Simulation summary

PBE gives the (100) surface of rutile SnO2 [P42/mnm] (12.0 Å film) a valence band maximum below the vacuum level of 8.00 eV. In experiments on SnO2 (P42/mnm), the ionisation energy is 7.9 eV. HSEsol predicts that a slab cut parallel to the (11-20) plane of CdGeN2 (about 8 Å thick (on the ordered crystal's own axes), with Zn for the outermost Cd) (remark: doubtful: the step to a band edge, which was taken from another method's bands, may not hold here) has an E_vac − E_CBM of 5.24 eV. PBE predicts that intermetallic TaFe [Pm-3m, cubic] has a net magnetic moment μ of 0.45 μ_B/atom. PET-OMat-S (machine-learned potential) predicts that Cr3Si-type Mo3Pt has a formation energy of -0.13 eV/atom. PBE predicts that the (0001) facet of α-quartz O2Si [P3221, trigonal] (9.1 Å film) has a valence band maximum below the vacuum level of 8.34 eV. Experiment gives O2Si (amorphous) an ionisation energy of 9.4 eV. revPBE+D3(BJ) predicts that the (100) facet of CaC2-type C2Lu [I4/mmm, tetragonal] (5.3 Å film) (remark: doubtful: it includes the strain energy of another functional's geometry) has a γ_surf of 1.79 J m-2. PBEsol predicts that the (100) surface of IrO2 [P42/mnm] (6.7 Å film) has a γ_surf of 2.24 J m-2. PBE+D3(BJ) predicts that the (0001) facet of corundum-type In2O3 [R-3c, rhombohedral] (4.9 Å film) has an E_vac − E_CBM of 4.53 eV. In experiments on In2O3 (Ia-3), the electron affinity is 4.45 eV. PBEsol gives a neutral Ti vacancy in BaTiO3 [Amm2] (30-atom cell) a cell spin magnetic moment of 3.996 Bohr magnetons and a maximum local spin moment of 0.372 Bohr magnetons. PBE+D3(BJ) predicts that ordered GaTe0.5Se0.5 [Cm, monoclinic] has a cell parameter a of 10.55 Å, a unit-cell parameter b of 3.988 Å, a unit cell dimension c of 5.209 Å, a theoretical density of 5.462 g/cc, an average nearest-neighbor distance of 2.540 Å and a conventional unit-cell parameter β of 106.3 deg. HSE06@PBE predicts that the (11-20) surface of MgZnO2 [R-3m] (5.9 Å film) has a calculated energy gap of 2.84 eV. In the lab, MgZnO2 (alloy, P63mc) shows a band gap of 4.5 eV (film). PBEsol predicts that the (010) facet of ordered In0.5Al0.5P [Cm, monoclinic] (8.0 Å film) has a valence band maximum below the vacuum level of 5.57 eV. HSE06 gives the (010) facet of AlAuC2N4 [C2/m, monoclinic] (7.9 Å film) a calculated minimum direct band gap of 3.546 eV. LAK predicts that a sheet of SnSSe [Cm] (2 layers) (remark: doubtful) has a valence band maximum below the vacuum level of 6.39 eV. LDA gives a Ti-for-Y substitution (site 2 of 2) in C-type O3Y2 (1 in 16) (remark: doubtful: it includes the strain energy of another functional's geometry) a substitution energy of 2.77 eV. PET-OMAD-S (machine-learned potential) predicts that intermetallic Au2In4Ag3Sn [Amm2, orthorhombic] (remark: doubtful: the cell and its end members may not have kept one structure) has an enthalpy of mixing ΔH_mix from the Fmm2 end members AuIn2Sn2 and AuIn2Ag2 of 7.742 meV atom⁻¹. PBEsol gives Mg substituting for In in zinc-blende InAs [F-43m] (1 in 16) (remark: doubtful) a substitution energy of 0.00 eV. PBE gives the (001) surface of rock-salt TiN [Fm-3m] (8.4 Å film) (remark: doubtful: it includes the strain energy of another functional's geometry) a γ_surf of 1.25 J m-2. LDA predicts that a P-for-Se substitution (site 1 of 3) in HfSSe [P3m1, trigonal] (1 in 12) (remark: doubtful) has a cell spin magnetic moment of 0.334 Bohr magnetons and a maximum local spin moment of 0.034 Bohr magnetons. LDA predicts that the (10-10) surface of WMo2 [P-3m1] (15.4 Å film) has a work function of 4.02 eV. RPBE predicts that Ga3Li2NaS3Se3 [P31m, trigonal] has a calculated energy gap of 1.05 eV. PET-OMat-S (machine-learned potential) gives lanthanum scandium hydride (LaScH4) [R-3m, rhombohedral] a K_0 of 69 GPa. SevenNet-l3i5 (machine-learned potential) predicts that the (110) facet of intermetallic IrCuAl2 [Cmme, orthorhombic] (10.8 Å film) has a γ_surf of 1.27 J m-2. revPBE gives Ge2PbSi [P-4m2, tetragonal] a near-Fermi-level density of states (DOS, window half-width ≈ 0.4 eV) of 0.133 states/eV per atom. PET-MAD-S 1.6 (machine-learned potential) gives BaBi4Hf2Pt4Sr [R3m, rhombohedral] a Voigt–Reuss–Hill shear modulus of 29.96 GPa, a Young's modulus E in the Hill approximation of 78.03 GPa, a single-crystal elastic constant C11 of 125.3 GPa, a single-crystal elastic constant C12 of 57.81 GPa, a single-crystal elastic constant C13 of 40.59 GPa and a single-crystal elastic constant C33 of 82.47 GPa. LDA predicts that a 2D sheet of 3R-MoSSe [R3m, rhombohedral] (1 layer) (remark: doubtful) has an E_vac − E_CBM of 4.35 eV. PBE predicts that the (100) facet of intermetallic Cu3Al [Pmmn, orthorhombic] (8.5 Å film) has a γ_surf of 1.27 J m-2. PBEsol gives a neutral Pt vacancy defect (next to 8 Pt and 4 Ru) in intermetallic RuPt4 [I4/mmm, tetragonal] (25-atom cell) a near-Fermi-level density of states (DOS, window half-width ≈ 0.4 eV) of 1.274 states/eV per atom. PBEsol gives ordered Mg0.25Zn0.75O [Pm, monoclinic] a calculated largest spacing between adjacent energy levels near the Fermi level of 1.220 eV and a calculated energy gap between occupied and unoccupied states of 1.220 eV. Measurements on Mg0.25Zn0.75O (alloy, wurtzite, P63mc) find a band gap of 3.8 eV (film, 300 K, optical absorption). MACE-MPA-0+D3(BJ) (machine-learned potential) gives a sheet of Sn2S3Se [Cm] (2 layers) a cleavage energy E_cl of 0.37 J m-2. PET-OMat-S (machine-learned potential) gives Ti substituting for Sn in cubic BaSnO3 [Pm-3m] (1 in 8) a substitution energy of -4.44 eV. PBEsol predicts that the (0001) surface of Ni3Sn [P63/mmc] (6.3 Å film) (remark: doubtful) has a near-Fermi-level density of states (DOS, window half-width ≈ 0.2 eV) of 1.059 states/eV per atom.